Relaxed structures from a DFT study of vanadium (V, which isn't a vacancy) on Ba's site in BaTiO3 (R3m)

They can include metastable forms and reference structures, such as a clean host or a free molecule. Learned potentials proposed many of the starting structures, and made any amorphous part.

A periodic cell (Ba11O36Ti12V, net moment 3 μB), relaxed in HSE06 with forces of up to 0.20 eV/Å left:
60
Lattice="-5.6797 6.5584 -4.6628 2.8399 8.198 4.6628 5.6797 6.5584 -4.6628" pbc="T T T"
O 1.394 17.126 -6.979
O -2.889 9.754 -6.896
O 2.885 9.764 -6.905
O -1.431 12.231 -6.885
O 1.423 12.227 -6.899
O -0.007 14.635 -6.847
Ti -0.011 13.055 -5.983
Ti -2.759 8.262 -5.848
Ti 2.751 8.264 -5.848
Ba 0.006 6.573 -4.669
Ba -0.008 16.377 -4.656
O 2.848 6.454 -4.558
O 4.407 8.806 -4.645
O -1.535 8.951 -4.633
O 1.53 8.958 -4.634
O -0.007 11.418 -4.579
Ba -2.838 11.485 -4.648
Ba 2.83 11.475 -4.638
O 1.465 13.899 -4.571
O 4.225 13.932 -4.563
O 1.374 18.773 -4.58
O -2.839 6.44 -4.546
O -1.468 13.935 -4.531
O 2.817 16.315 -4.54
Ti 2.825 14.73 -3.621
Ti 0.001 9.89 -3.467
Ti 5.672 9.956 -3.428
Ba 0.007 3.417 -2.397
Ba -2.88 8.188 -2.343
Ba 2.872 8.175 -2.343
O 4.289 10.569 -2.337
Ba -0.026 13.142 -2.339
Ba 5.693 13.146 -2.301
Ba 2.83 18.012 -2.32
O -1.393 5.765 -2.226
O 1.365 5.784 -2.201
O -0.005 8.174 -2.241
O -1.491 10.664 -2.182
O 1.493 10.676 -2.196
O -2.868 12.999 -2.223
O 2.859 13.056 -2.225
O 1.334 15.538 -2.247
O 4.338 15.558 -2.246
Ti -0.012 6.583 -1.275
Ti -2.775 11.55 -1.193
Ti 2.751 11.562 -1.166
V -0.009 0.905 -0.621
O 1.271 2.231 0.014
Ba -0.008 9.828 0.029
O 0.001 4.824 0.09
O 1.417 7.408 0.14
O 2.852 9.785 0.128
O -1.407 12.237 0.089
O 1.431 12.286 0.054
O 4.285 12.279 0.066
Ti 5.78 13.127 1.033
Ti 2.832 8.211 1.067
Ti -0.116 13.166 1.089
O 4.11 8.947 2.579
O 1.559 8.973 2.573

A periodic cell (Ba11O36Ti12V, charge -1, net moment 4 μB), relaxed in HSE06 with forces of up to 0.11 eV/Å left:
60
Lattice="-5.6797 6.5584 -4.6628 2.8399 8.198 4.6628 5.6797 6.5584 -4.6628" pbc="T T T"
Ba 0.001 9.843 -6.977
O -2.867 9.779 -6.882
O 2.869 9.774 -6.89
O -1.411 12.293 -6.861
O 1.408 12.295 -6.865
O 0.003 14.741 -6.854
O 1.467 17.261 -6.861
Ti 0.003 13.084 -5.996
Ti -2.764 8.242 -5.859
Ba -2.845 11.47 -4.656
Ba 2.848 11.464 -4.666
Ba -0.001 16.396 -4.652
O -2.886 6.503 -4.565
O 2.879 6.499 -4.557
O -1.494 8.946 -4.638
O 1.498 8.948 -4.638
O 4.314 9.021 -4.553
O -0.001 11.451 -4.576
O 1.477 13.961 -4.558
O 4.224 13.969 -4.561
O 2.843 16.392 -4.556
O 1.387 18.849 -4.535
Ti 5.679 9.765 -3.616
Ti 2.841 14.724 -3.594
Ti 0.004 9.88 -3.498
Ba -2.862 8.181 -2.352
Ba 2.865 8.185 -2.36
Ba -0.01 13.136 -2.348
Ba 5.696 13.116 -2.343
O 1.363 15.574 -2.252
O -1.383 5.778 -2.212
O 1.382 5.779 -2.209
O 0 8.179 -2.222
O -1.488 10.716 -2.204
O 1.49 10.7 -2.206
O 4.224 10.69 -2.203
O 2.85 13.113 -2.241
O -1.483 15.544 -2.152
O 4.321 15.576 -2.249
O -2.841 13.175 -2.096
Ti -0.001 6.546 -1.271
Ti 2.858 11.49 -1.256
Ti -2.848 11.438 -1.196
Ti 5.609 16.435 -1.202
Ba 0.002 9.846 0.02
Ba 2.844 14.757 -0.009
O 1.373 2.47 0.109
O 0.001 4.873 0.116
O 1.445 7.403 0.124
O 4.215 7.401 0.121
O 2.835 9.825 0.111
O -1.392 12.288 0.128
O 1.38 12.342 0.109
O 4.301 12.334 0.11
Ti 2.843 8.214 1.044
Ti -0.056 13.138 1.033
Ti 5.741 13.142 1.043
Ba 2.842 11.483 2.319
O 1.479 8.989 2.518
V 2.843 8.242 3.842

A periodic cell (Ba11O36Ti12V, charge -3, net moment 6 μB), relaxed in HSE06 with forces of up to 0.29 eV/Å left:
60
Lattice="-5.6797 6.5584 -4.6628 2.8399 8.198 4.6628 5.6797 6.5584 -4.6628" pbc="T T T"
Ba -0.002 9.877 -6.979
O 2.871 9.74 -6.903
O -2.868 9.774 -6.89
O 1.52 12.222 -6.926
O -1.449 12.27 -6.902
O 1.458 17.297 -6.901
Ti 2.771 8.238 -5.854
Ti -2.773 8.243 -5.838
Ti 0.015 13.079 -5.823
O 1.501 8.937 -4.655
O -2.864 6.517 -4.583
Ba -0.003 6.536 -4.611
O 2.888 6.513 -4.586
O -1.494 8.95 -4.64
O 4.306 9.003 -4.59
O 0.026 11.411 -4.58
Ba 2.855 11.458 -4.632
O 1.432 13.928 -4.611
O 2.836 16.483 -4.637
O -1.446 13.969 -4.531
Ti 2.932 5.012 -3.551
Ti 5.673 9.68 -3.548
Ti 0.003 9.835 -3.458
Ti 2.816 14.743 -3.493
Ba 0.01 3.307 -2.336
O -1.371 5.761 -2.255
O 1.424 5.778 -2.259
Ba -2.875 8.168 -2.322
O 0.021 8.195 -2.271
Ba 2.856 8.196 -2.33
O 5.696 8.307 -2.27
Ba -0.013 13.112 -2.295
Ba 5.684 13.086 -2.339
O 1.334 15.584 -2.251
O 4.293 15.56 -2.273
O -1.48 10.73 -2.235
O 1.482 10.682 -2.197
O 4.226 10.69 -2.228
O 2.843 13.075 -2.224
O -2.843 13.208 -2.109
O -1.504 15.549 -2.129
Ti -0.07 6.508 -1.179
Ti -2.855 11.409 -1.166
Ti 2.851 11.521 -1.202
O 0.013 4.931 0.037
Ba 2.82 4.909 0.01
O -1.354 7.358 -0.003
Ba 0 9.842 0.005
Ba 5.674 9.875 0.009
O 1.391 2.488 0.099
O 1.484 7.404 0.113
O 2.852 9.815 0.124
O -1.394 12.302 0.103
O 1.401 12.315 0.098
O 4.274 12.315 0.082
O 7.061 12.313 0.116
Ti 2.845 8.206 1.073
Ti -0.119 13.184 1.087
O 1.462 8.978 2.491
V 2.791 8.244 3.847

A periodic cell (Ba11O36Ti12V, charge +3), relaxed in DD-RSH-CAM:
60
Lattice="-5.6797 6.5584 -4.6628 2.8399 8.198 4.6628 5.6797 6.5584 -4.6628" pbc="T T T"
O 2.795 9.891 -7.007
O -2.884 9.777 -6.894
Ba 0.035 9.848 -6.949
O -1.45 12.3 -6.904
O 1.359 12.34 -6.893
O -0.033 14.752 -6.892
O 1.495 17.293 -6.867
Ti -0.033 13.122 -6.078
Ti -2.689 8.336 -5.811
Ba 2.863 11.464 -4.661
Ba 0.028 16.365 -4.651
O 2.812 6.535 -4.621
O -1.475 8.964 -4.567
O 4.239 9.052 -4.622
O -0.014 11.373 -4.552
Ba -2.829 11.469 -4.644
O 2.891 16.466 -4.553
O 1.354 9.033 -4.536
O 1.529 14.016 -4.546
O 4.234 13.978 -4.548
Ti 5.647 9.742 -3.687
Ti 2.912 14.687 -3.565
Ti 0.126 9.862 -3.534
Ti -2.707 4.832 -3.354
Ba 0.188 13.025 -2.477
Ba 2.866 8.186 -2.38
Ba 0.043 3.273 -2.316
O -1.466 5.77 -2.311
Ba -2.871 8.191 -2.316
O 1.441 10.645 -2.251
O 2.879 13.089 -2.256
Ba 5.7 13.063 -2.344
O 1.341 5.779 -2.221
O -0.016 8.141 -2.196
O 4.202 10.676 -2.211
O -1.467 10.759 -2.167
O 1.312 15.591 -2.172
O 4.312 15.611 -2.215
O -1.558 15.381 -1.965
O -2.738 13.335 -1.934
Ti 0.062 6.573 -1.252
Ti 2.951 11.481 -1.246
Ti 5.758 16.221 -1.205
Ti -2.858 11.303 -1.15
V -1.962 14.283 -0.653
Ba 0.026 9.831 0
O -1.561 12.684 0.003
O -0.381 14.715 -0.024
Ba 2.883 14.746 -0.009
O 1.363 2.476 0.087
O -0.032 4.853 0.087
O 1.445 7.361 0.116
O 2.859 9.813 0.135
O 4.263 12.306 0.072
O 7.029 12.308 0.118
O 1.285 12.388 0.086
O 4.194 7.409 0.179
Ti 2.805 8.219 1.011
Ti 5.76 13.131 1.027
O 1.367 9.045 2.398

A periodic cell (Ba11O36Ti12V, charge +2, net moment 1 μB), relaxed in DD-RSH-CAM with forces of up to 0.13 eV/Å left:
60
Lattice="-5.6797 6.5584 -4.6628 2.8399 8.198 4.6628 5.6797 6.5584 -4.6628" pbc="T T T"
Ba -0.009 9.824 -6.98
O 1.4 17.128 -6.967
O -2.889 9.732 -6.881
O 2.884 9.737 -6.888
O -1.425 12.235 -6.899
O 1.419 12.228 -6.924
O -0.007 14.64 -6.844
Ti -0.002 13.088 -6.014
Ti -2.7 8.262 -5.839
Ti 2.694 8.266 -5.84
Ba 0.001 6.586 -4.651
O 4.451 8.747 -4.648
O -1.505 8.967 -4.614
O 1.498 8.966 -4.616
O -0.006 11.363 -4.555
Ba 2.836 11.48 -4.647
O 1.468 13.898 -4.579
O 4.227 13.927 -4.571
Ba -0.006 16.385 -4.642
O 1.398 18.783 -4.607
O -2.826 6.434 -4.545
O 2.824 6.434 -4.544
O -1.461 13.93 -4.528
O 2.832 16.301 -4.55
Ti 2.83 14.721 -3.655
Ti -0.004 9.984 -3.393
Ti 5.673 9.983 -3.376
Ba 0 3.474 -2.437
Ba -2.858 8.199 -2.337
Ba 2.842 8.182 -2.339
O -1.396 10.618 -2.27
O 1.396 10.622 -2.29
O 4.271 10.563 -2.333
Ba 5.68 13.147 -2.304
Ba -0.014 13.152 -2.322
O -1.392 5.759 -2.237
O 1.37 5.769 -2.21
O -0.006 8.146 -2.24
O -2.85 12.963 -2.234
O 2.845 13.027 -2.234
O 1.325 15.55 -2.236
O 4.352 15.557 -2.228
Ti -0.025 6.593 -1.293
Ti -2.82 11.602 -1.14
Ti 2.798 11.607 -1.131
V -0.003 1.031 -0.684
O 1.23 2.184 0.011
Ba 2.829 4.928 0.012
Ba -0.008 9.837 0.023
O 1.444 12.257 0.007
O 4.257 12.26 0.024
O -0.002 4.787 0.108
O 2.84 9.758 0.139
O -1.407 12.234 0.059
O 1.425 7.406 0.152
Ti 2.835 8.176 1.026
Ti -0.143 13.192 1.095
Ti 5.796 13.163 1.061
O 1.609 8.964 2.657
O 4.066 8.959 2.655

A periodic cell (Ba11O36Ti12V, charge +1, net moment 2 μB), relaxed in DD-RSH-CAM with forces of up to 0.17 eV/Å left:
60
Lattice="-5.6797 6.5584 -4.6628 2.8399 8.198 4.6628 5.6797 6.5584 -4.6628" pbc="T T T"
O 1.411 17.138 -6.953
O -2.873 9.748 -6.884
O 2.872 9.751 -6.89
O -1.425 12.231 -6.89
O 1.418 12.223 -6.911
O -0.004 14.636 -6.852
Ti -0.014 13.088 -6.007
Ti -2.758 8.265 -5.856
Ti 2.745 8.265 -5.854
Ba 0.001 6.575 -4.663
O 4.405 8.832 -4.613
O -1.473 8.975 -4.601
O 1.471 8.977 -4.604
O -0.006 11.365 -4.554
Ba 2.841 11.47 -4.648
O 1.466 13.896 -4.572
O 4.223 13.927 -4.562
O 2.83 16.295 -4.551
Ba -0.015 16.376 -4.648
O 1.392 18.771 -4.602
O -2.843 6.434 -4.539
O 2.842 6.442 -4.538
O -1.462 13.93 -4.529
Ti 2.829 14.719 -3.645
Ti -0.009 9.951 -3.444
Ti 5.668 9.965 -3.442
Ba 0.002 3.416 -2.418
Ba -2.863 8.192 -2.356
Ba 2.851 8.185 -2.346
O -1.408 10.616 -2.268
O 1.406 10.624 -2.286
O 4.269 10.58 -2.319
Ba -0.031 13.157 -2.319
Ba 5.696 13.155 -2.304
Ba 2.83 18.009 -2.328
O -1.386 5.75 -2.235
O 1.374 5.759 -2.217
O -0.004 8.136 -2.236
O -2.847 12.977 -2.219
O 2.842 13.029 -2.232
O 1.325 15.558 -2.221
O 4.35 15.566 -2.217
Ti -0.019 6.577 -1.292
Ti -2.833 11.575 -1.171
Ti 2.798 11.583 -1.156
V -0.002 0.946 -0.6
O 1.277 2.267 0.05
Ba 2.825 4.931 0.011
Ba -0.003 9.827 0.015
O 1.436 12.253 0.013
O 4.267 12.261 0.034
O 0.001 4.821 0.108
O 2.843 9.767 0.12
O -1.403 12.219 0.064
O 1.439 7.41 0.154
Ti 2.836 8.21 1.059
Ti -0.145 13.17 1.085
Ti 5.782 13.15 1.051
O 1.556 8.988 2.61
O 4.125 8.981 2.611

A periodic cell (Ba11O36Ti12V, charge -1), relaxed in DD-RSH-CAM with forces of up to 0.12 eV/Å left:
60
Lattice="-5.6797 6.5584 -4.6628 2.8399 8.198 4.6628 5.6797 6.5584 -4.6628" pbc="T T T"
O 2.885 9.754 -6.852
O -1.419 12.28 -6.901
O 1.379 12.274 -6.883
O -0.009 14.721 -6.882
Ti -0.053 13.091 -6.037
Ba 2.812 11.472 -4.696
Ba 0.021 16.393 -4.686
O -0.021 11.397 -4.572
O 1.471 13.937 -4.576
O 2.852 16.327 -4.559
O 2.778 6.484 -4.525
O -1.424 9.008 -4.512
O 1.34 9.012 -4.538
O 4.165 9.058 -4.484
O 4.24 13.921 -4.55
Ti -0.019 9.821 -3.609
Ti 5.563 9.76 -3.625
Ti 2.779 14.754 -3.596
O -1.301 15.571 -2.496
Ba 0.053 13.073 -2.395
Ba 2.794 8.146 -2.34
Ba -2.894 8.212 -2.342
Ba 5.714 13.11 -2.323
O 1.502 15.512 -2.259
Ba 2.804 17.98 -2.321
O 2.797 3.296 -2.235
O -1.43 5.823 -2.247
O 1.314 5.799 -2.163
O -0.029 8.193 -2.185
O 4.251 10.637 -2.214
O -4.135 10.744 -2.237
O -1.437 10.734 -2.199
O 1.474 10.674 -2.226
O 2.874 13.032 -2.231
O 4.442 15.563 -2.218
O -2.711 13.242 -2.045
Ti -0.081 6.598 -1.259
Ti 2.883 11.453 -1.282
Ti -2.801 11.54 -1.24
Ti -0.06 16.371 -1.23
Ti 5.763 16.355 -1.225
V -2.189 15.175 -0.82
O 1.228 2.304 0.012
Ba 2.797 4.898 -0.03
O 4.195 7.325 0.039
Ba -0.008 9.839 0
O -0.259 14.683 0.002
Ba 2.866 14.726 -0.025
O -0.038 4.787 0.116
O 2.798 9.786 0.087
O 4.267 12.29 0.092
O 7.032 12.251 0.097
O 1.31 12.376 0.11
O 1.442 7.388 0.202
O -1.414 12.19 0.183
Ti 2.889 8.195 1.042
Ti -0.127 13.108 1.042
Ti 5.749 13.083 1.047
Ba 2.823 11.564 2.256
O 1.624 9.063 2.654

A periodic cell (Ba11O36Ti12V, charge -1, net moment 2 μB), relaxed in DD-RSH-CAM with forces of up to 0.12 eV/Å left:
60
Lattice="-5.6797 6.5584 -4.6628 2.8399 8.198 4.6628 5.6797 6.5584 -4.6628" pbc="T T T"
O -2.837 9.849 -6.892
O 2.877 9.759 -6.856
O -1.414 12.283 -6.9
O 1.376 12.282 -6.892
O -0.019 14.723 -6.868
Ti -0.033 13.092 -6.032
Ba 2.818 11.485 -4.696
Ba 0.018 16.393 -4.671
O -0.016 11.415 -4.573
O 1.481 13.945 -4.584
O 4.256 13.918 -4.571
O 2.868 16.333 -4.579
O 1.368 18.816 -4.558
O 2.793 6.493 -4.527
O -1.397 9.022 -4.513
O 1.349 9.023 -4.539
O 4.148 9.061 -4.486
Ti 5.569 9.744 -3.631
Ti -0.009 9.838 -3.605
Ti 2.789 14.771 -3.593
Ba -2.896 8.207 -2.366
Ba 0.036 13.109 -2.386
O -1.411 15.54 -2.401
O -1.432 5.82 -2.259
Ba 2.8 8.148 -2.34
Ba 5.717 13.113 -2.338
O 1.55 15.513 -2.299
Ba 2.861 17.997 -2.332
O 1.323 5.794 -2.164
O -0.021 8.194 -2.198
O 4.24 10.644 -2.206
O -4.141 10.723 -2.241
O -1.43 10.731 -2.215
O 1.47 10.677 -2.233
O 2.88 13.033 -2.232
O 4.424 15.567 -2.226
O -2.757 13.2 -2.042
Ti -0.083 6.598 -1.267
Ti 2.878 11.455 -1.29
Ti -2.803 11.509 -1.242
Ti 0.032 16.439 -1.226
Ti 5.742 16.361 -1.223
O 1.171 2.281 0.021
Ba 2.8 4.928 -0.028
Ba 0.003 9.832 0
O -0.255 14.675 -0.004
Ba 2.883 14.725 -0.026
O -0.034 4.787 0.116
O 4.2 7.354 0.056
O 2.81 9.797 0.083
O 4.284 12.292 0.104
O 1.326 12.375 0.107
O 1.448 7.394 0.195
O -1.398 12.202 0.167
Ti 2.9 8.213 1.034
Ti -0.097 13.114 1.027
Ti 5.753 13.092 1.042
Ba 2.842 11.529 2.28
O 1.559 9.037 2.645
V 3.272 8.459 3.925

A periodic cell (Ba11O36Ti12V, charge -3), relaxed in DD-RSH-CAM with forces of up to 0.16 eV/Å left:
60
Lattice="-5.6797 6.5584 -4.6628 2.8399 8.198 4.6628 5.6797 6.5584 -4.6628" pbc="T T T"
Ba 0.003 9.799 -6.957
O 2.835 9.911 -6.949
O 1.426 12.312 -6.858
O 0.008 14.731 -6.881
O -1.402 12.297 -6.84
Ti 0.074 13.117 -5.94
O 4.365 8.921 -4.677
O -2.823 6.601 -4.574
O -1.365 9.034 -4.552
O 0.018 11.41 -4.55
Ba -2.787 11.454 -4.644
Ba 2.864 11.482 -4.645
O 1.416 13.924 -4.572
Ba 0.002 16.348 -4.609
O 2.808 16.338 -4.553
O 1.424 9.019 -4.524
O -4.167 9.109 -4.531
O 4.211 13.964 -4.542
O 1.418 18.793 -4.538
Ti 0.022 9.769 -3.548
Ti 5.805 9.819 -3.465
Ti 2.884 14.752 -3.525
Ba 0.021 3.338 -2.356
O 2.805 3.371 -2.306
O 1.396 5.826 -2.287
Ba -2.8 8.182 -2.277
O -0.016 8.249 -2.261
Ba 2.886 8.154 -2.322
O 4.23 10.674 -2.276
Ba -0.014 13.081 -2.314
Ba 5.639 13.079 -2.344
O 4.16 15.54 -2.252
O -1.392 5.797 -2.24
O -1.493 10.738 -2.226
O 1.454 10.677 -2.219
O 7.072 10.694 -2.241
O 2.807 13.073 -2.234
O 1.225 15.607 -2.218
Ti 0.067 6.489 -1.188
Ti 2.846 11.4 -1.218
Ti -2.866 11.505 -1.171
Ti 5.734 16.374 -1.16
Ti -0.121 16.224 -1.055
O 0.02 4.95 -0.001
O 1.434 7.386 0.023
Ba -0.008 9.829 -0.012
O 2.872 9.902 0.034
Ba 2.823 14.715 0.012
O 5.889 14.728 0.009
O -1.357 12.307 0.117
O 1.385 12.348 0.104
O 4.342 12.37 0.07
O 4.215 7.431 0.17
Ti -0.041 13.025 1.149
Ti 5.784 13.007 1.147
Ti 2.799 8.117 1.161
O 1.331 9.056 2.208
O 2.715 6.677 2.458
O 4.057 9.077 2.641
V 2.106 8.706 3.973

A periodic cell (Ba11O36Ti12V, charge -3, net moment 2 μB), relaxed in DD-RSH-CAM with forces of up to 0.16 eV/Å left:
60
Lattice="-5.6797 6.5584 -4.6628 2.8399 8.198 4.6628 5.6797 6.5584 -4.6628" pbc="T T T"
Ba -0.041 9.804 -6.942
O 2.825 9.978 -6.94
O 1.417 12.327 -6.861
O -1.388 12.29 -6.815
O -0.008 14.689 -6.806
Ti 0.026 13.078 -5.945
Ti 2.797 8.213 -5.825
Ti -2.974 8.069 -5.721
O 4.402 8.861 -4.69
Ba -2.843 11.438 -4.652
O -2.783 6.6 -4.584
O -4.09 9.049 -4.614
O -1.331 9.043 -4.552
Ba 2.839 11.495 -4.645
Ba 0 16.355 -4.622
O 1.413 9.058 -4.477
O 0.022 11.441 -4.534
O 1.443 13.92 -4.524
O -1.469 13.97 -4.492
O 4.205 13.965 -4.514
O 2.827 16.314 -4.528
O 1.411 18.754 -4.533
Ti -0.029 9.809 -3.519
Ti 5.725 9.803 -3.473
Ti 2.813 14.75 -3.53
Ba 2.883 8.14 -2.372
Ba 0.01 3.299 -2.329
O 2.83 3.357 -2.305
O -1.384 5.844 -2.252
O 1.385 5.847 -2.318
Ba -2.861 8.211 -2.296
O -1.461 10.714 -2.259
O 4.15 10.68 -2.275
O 7.007 10.666 -2.308
Ba -0.044 13.114 -2.304
Ba 5.643 13.089 -2.345
O -0.018 8.259 -2.208
O 1.43 10.703 -2.174
O 2.816 13.088 -2.202
O 1.33 15.592 -2.245
O 4.224 15.58 -2.211
Ti 0.006 6.49 -1.248
Ti 2.822 11.422 -1.232
Ti -2.848 11.508 -1.129
O 0.007 5.01 -0.063
O 1.463 7.414 0.043
Ba -0.031 9.818 0.024
O 5.961 14.641 0.024
Ba 2.817 14.735 -0.003
O 2.878 9.863 0.057
O -1.35 12.328 0.124
O 1.391 12.346 0.13
O 4.339 12.346 0.076
Ti 2.775 8.156 1.073
Ti -0.053 13.037 1.144
Ti 5.749 13.01 1.099
O 1.416 9.085 2.247
O 2.719 6.79 2.504
O 4.147 9.057 2.588
V 2.331 8.461 3.911

A periodic cell (Ba11O36Ti12V, net moment 3 μB), relaxed in DD-RSH-CAM with forces of up to 0.13 eV/Å left:
60
Lattice="-5.6797 6.5584 -4.6628 2.8399 8.198 4.6628 5.6797 6.5584 -4.6628" pbc="T T T"
O -2.846 9.72 -6.862
O 2.863 9.758 -6.855
O -1.413 12.249 -6.871
O 1.421 12.241 -6.902
O 1.453 17.188 -6.913
O 0.005 14.656 -6.843
Ti -0.029 13.081 -6.007
Ba 2.822 11.469 -4.652
O 2.824 6.495 -4.555
O -1.411 9.001 -4.551
O 1.382 9.005 -4.555
O -1.468 13.915 -4.562
O 1.464 13.909 -4.558
O 4.225 13.93 -4.551
O 1.378 18.809 -4.585
O -2.818 6.465 -4.542
O 4.3 8.934 -4.507
O -0.007 11.377 -4.547
O 2.827 16.305 -4.535
Ti -0.019 9.815 -3.607
Ti 2.814 14.724 -3.626
Ti 5.596 9.904 -3.493
Ba 0.003 3.39 -2.403
Ba -2.877 8.194 -2.353
Ba 2.828 18.011 -2.373
Ba 2.839 8.183 -2.338
O 4.301 10.605 -2.276
O -2.856 13.029 -2.251
Ba -0.034 13.106 -2.341
Ba 5.679 13.13 -2.324
O -1.38 5.758 -2.217
O 1.369 5.776 -2.189
O -0.014 8.165 -2.219
O -1.468 10.663 -2.215
O 1.48 10.655 -2.22
O 2.856 13.036 -2.221
O -1.416 15.493 -2.152
O 1.383 15.548 -2.212
O 4.352 15.578 -2.212
Ti -0.029 6.583 -1.283
Ti -2.846 11.514 -1.285
Ti 0.01 16.377 -1.252
Ti 2.74 11.528 -1.192
Ti 5.659 16.41 -1.227
V 0.017 0.875 -0.56
O 1.313 2.329 0.049
Ba 2.812 4.892 -0.017
Ba -0.012 9.83 -0.001
Ba 5.667 9.83 0
O 1.448 12.258 0.039
Ba 2.84 14.725 -0.004
O -0.012 4.822 0.121
O 1.438 7.401 0.146
O 2.863 9.763 0.134
O -1.362 12.25 0.097
O 4.324 12.305 0.107
Ti 5.763 13.143 1.007
Ti 2.853 8.169 1.054
Ti -0.155 13.171 1.078
O 1.501 9.042 2.567

A periodic cell (Ba11O36Ti12V, charge -1, net moment 4 μB), relaxed in DD-RSH-CAM with forces of up to 0.17 eV/Å left:
60
Lattice="-5.6797 6.5584 -4.6628 2.8399 8.198 4.6628 5.6797 6.5584 -4.6628" pbc="T T T"
Ba 0.003 9.839 -6.98
O -2.869 9.773 -6.881
O 2.871 9.77 -6.89
O -1.416 12.289 -6.865
O 1.406 12.294 -6.864
O 1.472 17.261 -6.857
O -0.002 14.734 -6.85
Ti -0.001 13.069 -6.001
Ba -2.845 11.468 -4.655
Ba 2.85 11.466 -4.666
Ba 0.002 16.393 -4.654
O -2.89 6.496 -4.565
O 2.885 6.488 -4.558
O -1.505 8.948 -4.641
O 1.51 8.948 -4.639
O 4.32 9.021 -4.553
O -0.001 11.455 -4.586
O 1.482 13.963 -4.555
O 4.224 13.971 -4.557
O 2.845 16.388 -4.554
O 1.39 18.842 -4.534
Ti 5.679 9.762 -3.619
Ti 2.841 14.725 -3.599
Ti 0.003 9.877 -3.498
Ba -2.869 8.179 -2.357
Ba 2.873 8.186 -2.361
Ba -0.008 13.136 -2.347
Ba 5.693 13.113 -2.338
O -1.376 5.785 -2.207
O 1.381 5.785 -2.207
O 0.005 8.179 -2.229
O -1.487 10.717 -2.2
O 1.49 10.704 -2.202
O 4.22 10.691 -2.2
O 2.853 13.114 -2.237
O -1.481 15.548 -2.151
O 1.357 15.579 -2.248
O 4.327 15.581 -2.248
O -2.847 13.17 -2.088
Ti 0.001 6.553 -1.273
Ti 2.86 11.495 -1.265
Ti -2.848 11.444 -1.202
Ti 0.073 16.436 -1.2
Ti 5.609 16.434 -1.209
Ba 0.005 9.849 0.017
Ba 2.841 14.76 -0.015
O 1.366 2.47 0.11
O 0.003 4.87 0.116
O 1.45 7.406 0.129
O 4.208 7.405 0.127
O 2.839 9.824 0.114
O -1.391 12.29 0.13
O 1.375 12.347 0.115
O 4.294 12.332 0.109
Ti 2.842 8.225 1.041
Ti -0.06 13.138 1.028
Ti 5.742 13.135 1.034
Ba 2.843 11.488 2.318
O 1.477 8.993 2.517
V 2.84 8.248 3.859

A periodic cell (Ba11O36Ti12V, charge -3), relaxed in DD-RSH-CAM with forces of up to 0.14 eV/Å left:
60
Lattice="-5.6797 6.5584 -4.6628 2.8399 8.198 4.6628 5.6797 6.5584 -4.6628" pbc="T T T"
Ba -0.024 9.878 -6.979
O 2.891 9.75 -6.894
O -2.857 9.789 -6.904
O -1.464 12.283 -6.861
O 1.362 12.317 -6.877
O -0.026 14.772 -6.894
O 1.458 17.281 -6.899
Ti 0.068 13.125 -5.91
Ti -2.763 8.17 -5.791
Ti 2.793 8.228 -5.843
O -2.862 6.623 -4.684
O -1.487 8.959 -4.66
O 1.315 13.899 -4.671
Ba 0.027 6.533 -4.627
O 1.505 8.95 -4.646
O -0.011 11.432 -4.596
Ba 2.839 11.472 -4.621
O 4.234 13.949 -4.625
O 2.835 16.499 -4.647
O 2.844 6.51 -4.524
O 4.294 9.06 -4.542
Ti 5.644 9.773 -3.548
Ti 0.009 9.859 -3.486
Ti 2.848 14.746 -3.489
Ba 0.049 3.272 -2.322
O -1.408 5.771 -2.251
Ba -2.885 8.195 -2.34
Ba 2.869 8.177 -2.334
Ba -0.009 13.124 -2.336
Ba 5.699 13.088 -2.308
O 1.413 15.574 -2.292
O 1.343 5.785 -2.195
O -0.02 8.175 -2.242
O -1.476 10.722 -2.23
O 1.497 10.664 -2.216
O 4.266 10.658 -2.22
O 2.863 13.048 -2.245
O -2.837 13.191 -2.151
O -1.466 15.547 -2.197
O 4.37 15.581 -2.238
Ti -0.052 6.536 -1.214
Ti -2.816 11.415 -1.164
Ti 2.811 11.523 -1.196
Ba 2.82 4.899 -0.007
Ba 0.004 9.841 0.019
Ba 5.677 9.863 0.016
O 1.511 12.272 0.01
O 1.349 2.488 0.108
O -0.03 4.917 0.084
O 1.417 7.413 0.133
O 4.181 7.388 0.111
O 2.837 9.788 0.127
O -1.408 12.321 0.06
O 4.316 12.323 0.109
O 7.079 12.343 0.112
Ti 2.838 8.192 1.061
Ti -0.057 13.112 1.133
Ti 5.779 13.149 1.108
O 1.508 8.977 2.57
V 2.929 8.188 3.85

A periodic cell (Ba11O36Ti12V, net moment 3 μB), relaxed in HSE06:
60
Lattice="-5.6797 6.5584 -4.6628 2.8399 8.198 4.6628 5.6797 6.5584 -4.6628" pbc="T T T"
O -2.852 9.729 -6.874
O 2.869 9.764 -6.862
O -1.415 12.246 -6.866
O 1.425 12.237 -6.895
O 0.006 14.661 -6.851
O 1.453 17.177 -6.92
Ti -0.033 13.084 -6.001
O 2.827 6.496 -4.551
O -1.414 9.001 -4.552
O 1.386 9.007 -4.559
Ba 2.821 11.47 -4.649
O -1.462 13.913 -4.566
O 1.459 13.908 -4.553
O 1.383 18.802 -4.583
O -2.813 6.47 -4.542
O 4.303 8.926 -4.518
O -0.006 11.389 -4.549
O 4.232 13.926 -4.546
O 2.83 16.31 -4.535
Ti -0.023 9.822 -3.604
Ti 2.815 14.723 -3.622
Ti 5.592 9.907 -3.488
Ba 0.003 3.395 -2.408
Ba 2.824 18.012 -2.367
Ba -2.873 8.191 -2.35
Ba 2.838 8.173 -2.338
O 4.295 10.602 -2.276
O -2.855 13.026 -2.254
Ba -0.04 13.108 -2.334
Ba 5.683 13.125 -2.313
O -1.384 5.757 -2.212
O 1.375 5.772 -2.188
O -0.009 8.168 -2.219
O 1.474 10.648 -2.226
O -1.455 10.656 -2.218
O 2.86 13.042 -2.22
O -1.423 15.49 -2.16
O 1.387 15.549 -2.212
O 4.347 15.577 -2.21
Ti -0.024 6.578 -1.278
Ti -2.846 11.514 -1.279
Ti 0.005 16.38 -1.254
Ti 2.73 11.526 -1.188
Ti 5.655 16.41 -1.228
V 0.013 0.914 -0.581
O 1.315 2.317 0.046
Ba 2.813 4.888 -0.016
Ba -0.015 9.826 0.001
Ba 5.665 9.827 -0.005
O 1.444 12.257 0.042
Ba 2.84 14.729 0.001
O -0.006 4.827 0.115
O 2.862 9.77 0.128
O -1.365 12.245 0.099
O 4.317 12.298 0.105
O 1.434 7.404 0.15
Ti 5.763 13.139 1.01
Ti 2.852 8.171 1.056
Ti -0.157 13.173 1.084
O 1.514 9.034 2.566
